First-principles data

Within r²SCAN+rVV10, a sheet of CdInAlS4 (two layers, turned 180°, S over S) (remark: doubtful) is found to have an electron affinity of 3.9 eV.

Within PET-OMat-S (machine-learned potential), Mg2ZnAs2 (space group P-4m2) is found to have an energy of formation of -0.4 eV per atom.

Within HSE06, a 2D sheet of Br1 Ge1 I1 (two layers, turned 180°, I over Ge) (remark: doubtful) is found to have an electron affinity of 4.2 eV.

A sheet of Al2TeSe (two layers, turned 180°, Se over Te) was studied in LDA (remark: doubtful), where its electron affinity equals 3.7 eV.

Within PBEsol+D3, a 2D sheet of S1 Se1 Sn1 (two layers, parallel, Se over S) (remark: doubtful) is found to have an ionization potential of 6.3 eV.

yttrium niobate (space group P2/c) was studied in PBE, where its hole mass (harmonic mean over directions) equals 1.760 m_e.

Ni1 Tc1 (space group P4/mmm) (1 + 1 superlattice) was studied in PBE, where its density equals 10.33 g/cm³, its mean distance to the nearest neighbour equals 2.566 Å, its lattice constant a equals 2.566 Å, its lattice constant c equals 3.825 Å, its mean distance from Tc to its 12 nearest neighbours equals 2.613 Å and its mean distance from Ni to its 12 nearest neighbours equals 2.613 Å.

Within vdW-DF-cx, a sheet of InS (two layers, parallel, S over In) is found to have an ionization potential of 6.0 eV.

C2 Nb1 Ta2 V1 (space group P3m1) (1 + 1 superlattice) was studied in PBE, where its energy of formation equals -0.6 eV per atom.

Within PBEsol, ordered Mo₀.₅W₀.₅N (space group P3m1) (2 + 2 superlattice) is found to have a density of states within about 0.4 eV of the Fermi level of 0.369 states/eV per atom.

ZrTiSe4 (space group P-3m1) (2 + 2 superlattice) was studied in PBE+D3(BJ), where its volume equals 22 Å³ per atom. Experimentally, ZrTiSe4 (P2/m) has a volume of 23.13 Å³/atom (diffraction).

Within r²SCAN+rVV10, ordered SbTa₀.₅Nb₀.₅C₂ (space group P3m1) (2 + 2 superlattice) is found to have a calculated band gap of 0.0 eV.

Within PBE, C3 Nb1 Ta1 Ti1 (space group P3m1) (remark: doubtful: it includes the strain energy of another functional's geometry) is found to have an energy of formation of -0.8 eV per atom.

In2GaAlSb2As2 (space group P1) (2 + 2 superlattice) was studied in PBE, where its mean distance from Sb to its 4 nearest neighbours equals 2.771 Å.

ordered Cd₀.₅Mg₀.₂₅Zn₀.₂₅O (space group P-4m2) (1 + 1 superlattice) was studied in MACE-MPA-0 (machine-learned potential), where its energy of formation equals -1.6 eV per atom.

Cs2V2I3Br3 (space group P-3m1) (2 + 2 superlattice) was studied in PBEsol (remark: not the ground state), where its energy of formation equals -1.2 eV per atom.

Within PBE+D3(BJ), a 2D sheet of In1 S1 Sc1 Te2 (remark: doubtful) is found to have an ionization potential of 4.9 eV.

Bi1 F2 La1 Te2 (space group P3m1) (2 + 2 superlattice) was studied in r2SCAN, where its calculated band gap equals 0.9 eV.

Within MACE-MPA-0 (machine-learned potential), Br3 Cl3 Cs2 W1 (space group R-3m) (2 + 2 superlattice) is found to have a volume of 36 Å³ per atom.

Within MACE-MPA-0 (machine-learned potential), Al1 Ga1 Hg1 S4 (space group P2) (2 + 2 superlattice) is found to have a bulk modulus of 40 GPa.

Within LDA, Al1 N3 Sc2 (space group Immm) (remark: doubtful) is found to have a mean electron mass of 0.31 electron masses.

Ag1 Cl2 Na1 (space group Pmmm) (3 + 3 superlattice) was studied in PBEsol, where its volume equals 21 Å³ per atom.

CaSrSi (space group Pnma) was studied in PBE, where its density equals 2.799 g/cm³, its mean distance to the nearest neighbour equals 3.091 Å, its lattice constant a equals 7.563 Å, its lattice constant b equals 5.090 Å, its lattice constant c equals 9.602 Å and its mean distance from Sr to its 4 nearest neighbours equals 3.182 Å. Experimentally, it has a = 8.108, b = 4.944, c = 9.17 Å (diffraction, on the paper's own axes).

Within PBE, magnesium metastannate (space group Cm) (remark: doubtful: it includes the strain energy of another functional's geometry) is found to have an energy of formation of -1.9 eV per atom.